Simulation summary

* vanadium telluride VTe4 (No. 125), ultrathin sheet, 2 monolayers: LDA calculated bandgap 0.00 eV
* iron chromium selenide FeCr2Se4 (No. 12), (010) surface plane, d_slab = 3.6 Å: HSE06 (remark: doubtful) calculated bandgap 0.56 eV
* (100)-oriented Ba2HfS2Se2 surface (No. 139), d_slab = 4.9 Å: HSE06 calculated bandgap 2.65 eV
* TaNb6Mo2 (C2/m), (100) surface, 9.7 Å film: WC calculated bandgap 0.00 eV
* rubidium calcium bromide Rb2CaBr4 (No. 12), (001) surface plane, d_slab = 8.1 Å: r²SCAN+rVV10+SOC calculated bandgap 4.57 eV
* β-tridymite SiO2 (P63/mmc): HSE12s calculated bandgap 7.49 eV; vs experiment: SiO2 (amorphous): band gap 8.9 eV (approximate)
* Hf4ZrS4Se6 (No. 8), ultrathin sheet, 1-layer: r²SCAN+D3(BJ) calculated bandgap 1.04 eV
* CaAu3Zn3 intermetallic (No. 176), (0001) surface plane, d_slab = 10.5 Å: HSE06 calculated bandgap 0.00 eV
* KC2N5H4O6 (P1), sheet, 2 layers: HSE06+D3 calculated bandgap 3.05 eV
* HfTiZnN (Cmcm): r²SCAN+rVV10 calculated bandgap 0.00 eV
* (11-20)-oriented Mg2SeTe surface (No. 156), d_slab = 13.2 Å: HISS calculated bandgap 3.57 eV
* lanthanum indium selenide LaInSe2 (No. 166): r²SCANh calculated bandgap 1.84 eV
* HfIrCoAl intermetallic (No. 216), (110) surface plane, d_slab = 8.7 Å: r2SCAN calculated bandgap 0.00 eV
* (010)-oriented YTaN2O surface (No. 26), d_slab = 10.9 Å: HISS calculated bandgap 3.45 eV; vs experiment: bulk YTaN2O (alloy, Pnma): band gap 2.1 eV (diffuse reflectance)
* geikielite (MgTiO3) (R-3), (10-11) surface, 12.5 Å film: HSE06 calculated bandgap 5.15 eV; vs experiment: bulk MgTiO3 (geikielite, R-3): band gap 3.7 eV
* lanthanum bismuth antimonide LaBi2Sb2 (No. 63), (110) surface plane, d_slab = 8.8 Å: HSE06 calculated bandgap 0.00 eV
* lacunar spinel V4GaSe8 (No. 216): r2SCAN calculated bandgap 0.00 eV; vs experiment: band gap 0.17 eV (cubic lacunar spinel, single crystal, 300 K, infrared reflectivity)
* barium tantalum nitride Ba3TaN3 (No. 63): SCAN0 calculated bandgap 1.84 eV
* (11-20)-oriented HgZnSSe surface (No. 160), d_slab = 6.0 Å: HSE06 calculated bandgap 2.30 eV
* Y3IrPd2Al3 intermetallic (No. 189), (10-10) surface plane, d_slab = 6.0 Å: HSE06 calculated bandgap 0.00 eV
* AuCu3In intermetallic (No. 74), (100) surface plane, d_slab = 8.2 Å: PBEsol calculated bandgap 0.00 eV
* (11-20)-oriented In3GaP2Sb2 surface (No. 160), d_slab = 8.6 Å: PBEsol calculated bandgap 0.98 eV
* Ca2NiCuSn4 (Amm2), (010) surface, 4.4 Å film: HSE06 calculated bandgap 0.00 eV
* La2SSe2 (No. 63): BEEF-vdW calculated bandgap 0.86 eV
* Ba2BiNbO6 (C2/m), (010) surface, 9.0 Å film: r²SCAN+rVV10 calculated bandgap 0.85 eV; vs experiment: Ba2BiNbO6 (double perovskite, R-3): band gap 2.8 eV (film, 300 K, UV-vis-NIR absorption)
* (010)-oriented Ni3Te2Se4 surface (No. 12), d_slab = 7.3 Å: SOGGA calculated bandgap 0.00 eV
* Mg2Pd3Sn2 intermetallic (No. 160), (11-20) surface plane, d_slab = 9.0 Å: r2SCAN calculated bandgap 0.00 eV
* HfTa4Nb5 (P4/mmm): r2SCAN calculated bandgap 0.00 eV
* (11-20)-oriented InBP2 surface (No. 160), d_slab = 3.6 Å: HSE06 calculated bandgap 1.66 eV
* copper chromium sulfide Cu2CrS4 (No. 111), ultrathin sheet, 1-layer: HISS calculated bandgap 1.55 eV
* NiCu3Ru5 intermetallic (No. 44): PBEsol+DMFT calculated bandgap 0.00 eV
* magnesium titanium oxide MgTi3O6, film with its surfaces parallel to the (11-20) planes, approximately 8 Å thick, indexed in the ordered unit cell, with Se on the outermost O sites: HSE06 calculated bandgap 0.88 eV